With DFT-PBEsol, we obtain for the (110) surface of zinc-blende ZnSe [F-43m] (8.0 Å film) a ⟨dNN⟩ of 2.392 Å, a slab thickness between the outermost nuclei of 6.365 Å and a shortest nearest-neighbor distance of 2.382 Å.

With HSEsol, we obtain for TlAgI₂ [#140] a computed band gap of 1.8 eV.

Calculations on Sr-site La in ordered Ba₀.₂₅Sr₀.₇₅F₂ [#221] (on 1 of 6 sublattice sites) with DFT-PBEsol yield a lattice parameter along the a axis of 5.875 Å, a doped-site bond distance d_avg, averaged over the 8 nearest neighbours of 2.478 Å and a relative variation of the volume per atom of 0.711 %.

With rev-vdW-DF2, we obtain for a neutral Se vacancy defect (next to 3 W) in WNbSe₄ [#187] (24-site supercell, all Δμ = 0 relative to the elemental phases) a formation enthalpy of 3.4 eV.

With DFT-r2SCAN, we obtain for a neutral N vacancy defect (site 5 of 16) in ordered Si₂.₂₅Ge₀.₇₅N₄ [#1] (28-site supercell, all Δμ = 0 relative to the elemental phases) (remark: doubtful: it includes the strain energy of another functional's geometry) a formation enthalpy of 4.9 eV.

With DFT-PBEsol, we obtain for a neutral Si vacancy defect in RuNi₃Si₈ [#221] (24-atom supercell) a density of states within about 0.4 eV of the Fermi energy of 0.342 states/eV per atom.

With DFT-PBE, we obtain for a neutral Rh vacancy defect in Rh₂O₃ [#167] (O-rich case, periodic cell with 40 atoms) a formation enthalpy of -0.7 eV.

With DFT (LDA), we obtain for B substituting for C (site 3 of 3) in Si4C3Ge [Pm] (8.33% B) a density of states within about 0.4 eV of the Fermi energy of 0.088 states/eV per atom.

Calculations on neutral antisite Si on the Sn sublattice (next to 1 Si and 3 Sn) in ordered Sn₀.₅Ge₀.₂₅Si₀.₂₅ [#160] (28-site supercell, all Δμ = 0 relative to the elemental phases) with DFT-PBE yield a formation enthalpy of -0.1 eV.

With DFT-PBEsol, we obtain for the (101) surface of Zr2Ir [I4/mcm] (6.4 Å film) a density of states within about 0.2 eV of the Fermi energy of 1.209 states/eV per atom.

Calculations on GaInO₃ II with DFT-HSE06 yield a computed band gap of 3.2 eV. Experimentally, GaInO3 (β-Ga2O3 type, C2/m) has a band gap of 3.3 eV (approximate).

Calculations on a freestanding sheet of Janus SnSSe (3 layers thick) with DFT (LDA) yield a computed band gap of 0.7 eV. In experiments on SnSSe (alloy, P-3m1), the band gap is 1.59 eV (nanostructure, diffuse reflectance).